1. HgAs$_{2}$O$_{6}$ (space group P$\bar{3}$1m): vdW-DF bulk elastic modulus 109 GPa
2. cadmium tin nitride (space group R3m): PET-MAD-S 1.6 (machine-learned potential) bulk elastic modulus 117 GPa
3. LaScAl2O6 (space group P21/c): PBE bulk elastic modulus 113 GPa
4. AlIn$_{2}$N$_{3}$ (space group P$\bar{3}$m1): PBE bulk elastic modulus 184 GPa
5. Na3As-type K3As (space group P63/mmc): PET-OMAD-S (machine-learned potential) bulk elastic modulus 13 GPa
6. rock-salt tantalum(IV) carbide (space group Fm$\bar{3}$m): PBEsol bulk elastic modulus 346 GPa; vs observed: bulk modulus 330 GPa
7. Cu3Au-type Ag$_{3}$Au, on the lattice of MgAg3: CHGNet 0.3.0 (machine-learned potential) bulk elastic modulus 79 GPa
8. SnTi$_{3}$ (space group Pm$\bar{3}$m): r2SCAN bulk elastic modulus 123 GPa
9. delta-hafnium(III) nitride: SevenNet-l3i5 (machine-learned potential) bulk elastic modulus 259 GPa; vs observed: bulk modulus 306 GPa (rock salt, from single-crystal elastic constants)
10. Ba3PbO (space group Pm-3m), on the lattice of Sr3PbO: SevenNet-l3i5 (machine-learned potential) bulk elastic modulus 87 GPa
11. CoTiNbSi$_{2}$ (space group I$\bar{4}$m2): PET-OMat-S (machine-learned potential) bulk elastic modulus 170 GPa
12. Al2CS (space group P3m1), on the lattice of Ga2CS: PET-OMat-S (machine-learned potential) bulk elastic modulus 58 GPa
13. Fe$_{2}$WB$_{3}$ (space group C2/m): SevenNet-l3i5 (machine-learned potential) bulk elastic modulus 286 GPa
14. MoPb2 (space group P6222): PET-OMat-S (machine-learned potential) bulk elastic modulus 92 GPa
15. lithium lead triiodide (space group Pm$\bar{3}$m): PBE bulk elastic modulus 15 GPa
16. Hg$_{6}$S$_{5}$Se (space group P3m1): Stillinger-Weber (force field) bulk elastic modulus 65 GPa
17. WZn$_{6}$O$_{8}$ (space group Fm$\bar{3}$m): PBE+U bulk elastic modulus 115 GPa
18. TiSiO4 (space group F-43m): rigid-ion Morse (force field) bulk elastic modulus 109 GPa
19. PdPt (space group P4/mmm), on the lattice of NiPt: EAM (force field) bulk elastic modulus 460 GPa
20. ordered CdSe$_{0.5}$Te$_{0.5}$ (space group P3m1): LDA bulk elastic modulus 53 GPa
21. TiTaC2 (space group P4/mmm): PET-OMAD-S (machine-learned potential) bulk elastic modulus 271 GPa
22. cesium hexafluorotitanate(IV) (space group P$\bar{3}$m1), on the lattice of Tl2TiF6: PBE bulk elastic modulus 39 GPa
23. ordered Na$_{0.5}$Li$_{0.5}$AgSe (space group P4mm): PBEsol bulk elastic modulus 43 GPa
24. FeBi$_{2}$ScO$_{6}$ (space group R3): PBEsol (remark: not the ground state) bulk elastic modulus 110 GPa
25. Zr$_{2}$LaNaO$_{6}$ (space group P4/mmm), at 12 GPa: PBE bulk elastic modulus 206 GPa
26. L12 AuCu3 (space group Pm-3m): r2SCAN bulk elastic modulus 163 GPa; vs observed: bulk modulus 152 GPa
27. ordered Li$_{9}$Sn$_{2.5}$Si$_{1.5}$ (space group P3m1): PET-OMat-S (machine-learned potential) bulk elastic modulus 32 GPa
28. ZrRbCsI$_{6}$ (space group F$\bar{4}$3m): PBEsol bulk elastic modulus 11 GPa
29. Ti7Ag3Al4 (space group P4mm): MACE-MPA-0 (machine-learned potential) bulk elastic modulus 127 GPa
30. aluminium antimonide: PET-OMAD-S (machine-learned potential) bulk elastic modulus 48 GPa; vs observed: bulk modulus 59.2 GPa (298 K, adiabatic)
31. HfZnCu$_{2}$Se$_{4}$ (space group I$\bar{4}$2m): PET-MAD-S 1.6 (machine-learned potential) bulk elastic modulus 66 GPa
32. Cd2ZnTe3 (space group P3m1): LDA bulk elastic modulus 48 GPa